Q: What does RS-DDH give for Sr<sub>2</sub>MgAs<sub>2</sub> (space group Cmc2<sub>1</sub>)?
A: The calculated band gap is 1.93 eV.

Task: estimate the DFT-r2SCAN result for In<sub>2</sub>PAs (space group R3m) (ε<sub>biax</sub> = +1% in the (0001) plane).
Answer: unit cell dimension a 4.290 Å, lattice constant c 41.39 Å, volumetric mass density 5.068 g/cc, mean nearest-neighbour distance 2.595 Å, shortest In–neighbor distance in the first coordination shell 2.562 Å and longest In bond length in the first coordination shell 2.644 Å

Q: What does DFT-r2SCAN give for V<sub>3</sub>Ag (space group Cmmm)?
A: The DOS within ~0.2 eV of E<sub>F</sub> is 1.042 states/eV per atom, the mean carrier speed at the Fermi energy is 2.815 10⁵ m/s, the modulus of rigidity (Hill average) is 48.66 GPa, the Hill-averaged Young's modulus is 133.1 GPa, the Poisson's ratio (Hill) is 0.367 and the polycrystalline P-wave velocity is 5.535 km/s.

Q: What does DFT-r2SCAN give for wurtzite BP (space group P6<sub>3</sub>mc) (uniaxially strained by +1.6% along [0001])?
A: The frequency of the lowest Γ-point optical mode (negative values denote imaginary frequencies) is 228.1 cm-1, the direction-averaged lattice contribution to the thermal conductivity at 300 K is 369.0 W m⁻¹ K⁻¹, the lattice thermal conductivity perpendicular to the c axis at 300 K is 400.2 W m⁻¹ K⁻¹, the κ<sub>L</sub> along the c axis at 300 K is 306.7 W m⁻¹ K⁻¹ and the direction-averaged lattice contribution to the thermal conductivity at 300 K with every element isotopically pure is 403.1 W m⁻¹ K⁻¹.
In the lab, unstrained BP (F-43m) shows a thermal conductivity of 350 W/(m K) (300 K) and a thermal conductivity of 490 W/(m K). In the lab, unstrained BP (cubic, F-43m) shows a thermal conductivity of 500 W/(m K) (298 K).

Task: estimate the HSE12+SOC result for Au<sub>2</sub>Sn (space group I4/mmm).
Answer: calculated band gap 0.00 eV

Task: estimate the HSE06+D3 result for NaBO<sub>2</sub> (space group C2/c) (at the lattice parameters of AgBO<sub>2</sub>).
Answer: frequency of the lowest Γ-point optical mode (negative values denote imaginary frequencies) 50.13 cm-1

Task: estimate the DFT-r2SCAN result for PdPtAgGa (space group I4/mmm) (ε<sub>biax</sub> = -2% in the (001) plane).
Answer: perpendicular strain ε<sub>⊥</sub> along the (001) normal 2.855 %

Q: What does DFT-r2SCAN give for NiCu (space group R-3m)?
A: The cell volume per atom is 10.9 Å³/atom.

Q: What does PET-OMat-S (machine-learned potential) give for ZrAu<sub>2</sub>Ga (space group Fm-3m) (remark: without LO-TO splitting)?
A: The top zone-centre optical mode is 133 cm-1.

Task: estimate the DFT-PBEsol result for WTaMoRu (space group P4mm).
Answer: DOS within ~0.2 eV of E<sub>F</sub> 0.681 states/eV per atom, mean carrier speed at the Fermi energy 3.670 10⁵ m/s, modulus of rigidity (Hill average) 119.9 GPa, Hill-averaged Young's modulus 315.3 GPa, second-order elastic constant C<sub>11</sub> 441.6 GPa and second-order elastic constant C<sub>12</sub> 219.7 GPa

Task: estimate the DFT-r2SCAN result for AlB<sub>2</sub>N<sub>3</sub> (space group I-4m2).
Answer: cell volume per atom 7.3 Å³/atom

Q: What does MACE-MPA-0 (machine-learned potential) give for ScAgOSe (space group P4/nmm)?
A: The frequency of the lowest Γ-point optical mode (negative values denote imaginary frequencies) is -38.56 cm-1.

Task: estimate the DFT-r2SCAN result for In (space group I4/mmm) (uniaxially strained by +1% along [001]).
Answer: unit cell dimension a 3.277 Å, lattice constant c 4.887 Å, volumetric mass density 7.265 g/cc, mean nearest-neighbour distance 3.277 Å, shortest In–neighbor distance in the first coordination shell 3.277 Å and longest In bond length in the first coordination shell 3.368 Å
In experiments on unstrained In (distorted cubic close-packed, I4/mmm), the density is 7.29 g/cm³ (298 K). In experiments on unstrained In (tetragonal, I4/mmm), a = 3.252, c = 4.946 Å (299 K).

Task: estimate the DFT-r2SCAN result for B-V2O5 (space group C2/c) (+3% shear strain between [001] and [010]).
Answer: mean nearest-neighbour distance 1.688 Å, shortest O–neighbor distance in the first coordination shell 1.615 Å and longest O bond length in the first coordination shell 1.791 Å

Task: estimate the DFT-HSE06 result for ZrAgZn (space group P-6m2) (remark: doubtful).
Answer: DOS within ~0.2 eV of E<sub>F</sub> 0.523 states/eV per atom

Q: What does DFT-r2SCAN give for WTiV<sub>2</sub>C<sub>4</sub> (space group Pmm2)?
A: The DOS within ~0.2 eV of E<sub>F</sub> is 0.538 states/eV per atom.

Task: estimate the MACE-MPA-0 (machine-learned potential) result for Zr<sub>2</sub>VZn (space group P4/mmm).
Answer: formation energy per atom -0.06 eV/atom

Task: estimate the WC result for Pd3PtAg2S6 (space group P-3m1) (at 16 GPa) (remark: without LO-TO splitting).
Answer: top zone-centre optical mode 392 cm-1

Task: estimate the DFT-r2SCAN result for Mn3PdC (space group Pm-3m) (remark: not the ground state).
Answer: frequency of the lowest Γ-point optical mode (negative values denote imaginary frequencies) 133.8 cm-1

Q: What does DFT-PBEsol give for CdMg<sub>2</sub>Se<sub>2</sub>Te (space group Cmc2<sub>1</sub>) (remark: without LO-TO splitting)?
A: The top zone-centre optical mode is 285 cm-1.

Task: estimate the rVV10 result for Hf<sub>2</sub>CAs (space group R3m).
Answer: formation energy per atom -0.86 eV/atom

Q: What does DFT-r2SCAN give for GaAl<sub>3</sub>As<sub>2</sub>PSb (space group Cm)?
A: The cell volume per atom is 23.7 Å³/atom.

Q: What does DFT (LDA) give for GaB3P2Sb2 (space group Cmm2) (on the lattice of AlB3P2Sb2)?
A: The calculated band gap is 0.00 eV.

Q: What does DFT-PBEsol give for CaAg<sub>5</sub> (space group F-43m)?
A: The DOS within ~0.2 eV of E<sub>F</sub> is 0.429 states/eV per atom.